{"compound": "titanium iron platinum antimonide Ti2FePtSb2", "space_group": "I-42d", "method": "PBEsol", "calculated direct gap E_g,dir [eV]": 0.833}
{"compound": "Sr2AlGeP", "space_group": "P21/m", "system": "(010)-oriented surface, 12.7 Å thick layer", "method": "HISS", "calculated direct gap E_g,dir [eV]": 0.928}
{"compound": "mercuric selenide", "space_group": "Pmn21", "system": "(100)-oriented surface, 7.9 Å thick layer", "method": "r2SCAN", "remark": "doubtful: a label or description may not fit the structure that was computed", "calculated direct gap E_g,dir [eV]": 0.678, "experimental value": "bulk HgSe (F-43m): band gap 0.0 eV (zero-gap material)"}
{"compound": "Li2TlAsS4", "space_group": "I-42m", "system": "(100)-oriented surface, 13.2 Å thick layer", "method": "HSE06", "calculated direct gap E_g,dir [eV]": 2.551}
{"compound": "potassium lithium scandium chloride K2LiScCl6", "space_group": "I4/m", "system": "(100)-oriented surface, 3.4 Å thick layer", "method": "HISS", "calculated direct gap E_g,dir [eV]": 4.428}
{"compound": "AgBSe2", "space_group": "P-1", "system": "2D sheet, 2L", "method": "N12-SX", "calculated direct gap E_g,dir [eV]": 2.191, "hole conductivity effective mass (directional harmonic mean) [m₀]": 1.730}
{"compound": "Li2ZnSiS4", "space_group": "I-4", "system": "(100)-oriented surface, 11.1 Å thick layer", "method": "HISS", "calculated direct gap E_g,dir [eV]": 4.606}
{"compound": "cadmium(II) bromide", "space_group": "R-3m", "method": "rVV10", "calculated direct gap E_g,dir [eV]": 2.405}
{"compound": "scandium bismuth oxide ScBiO3", "space_group": "Pnma", "system": "(100)-oriented surface, 8.8 Å thick layer", "method": "N12-SX", "calculated direct gap E_g,dir [eV]": 3.450}
{"compound": "CsAsH", "space_group": "C2/m", "method": "HSEsol", "calculated direct gap E_g,dir [eV]": 1.449}
{"compound": "Ga2AlN3", "space_group": "C2221", "system": "(110) surface, 12.7 Å film", "method": "mBEEF", "calculated direct gap E_g,dir [eV]": 0.362, "experimental value": "Ga2AlN3 (alloy, P63mc): band gap 4.09 eV (film, photoluminescence peak)"}
{"compound": "rhodium niobium oxide RhNbO4", "space_group": "P2/c", "system": "(010)-oriented surface, 17.1 Å thick layer", "method": "BEEF-vdW", "calculated direct gap E_g,dir [eV]": 0.862}
{"compound": "LuTeH", "space_group": "P-6m2", "system": "(11-20)-oriented surface, 3.9 Å thick layer", "method": "HISS", "calculated direct gap E_g,dir [eV]": 1.891}
{"compound": "hafnium platinum sulfide HfPt3S8", "space_group": "C2/m", "method": "HSE06+D3", "calculated direct gap E_g,dir [eV]": 1.782}
{"compound": "strontium platinum palladium oxide SrPtPdO6", "space_group": "P312", "system": "(11-20)-oriented surface, 5.2 Å thick layer", "method": "r2SCAN+rVV10", "calculated direct gap E_g,dir [eV]": 0.715}
{"compound": "zinc telluride", "space_group": "P42/mnm", "system": "(100)-oriented surface, 11.1 Å thick layer", "method": "HSE06", "calculated direct gap E_g,dir [eV]": 2.556, "experimental value": "bulk ZnTe (cubic, F-43m): band gap 2.25 eV (300 K)"}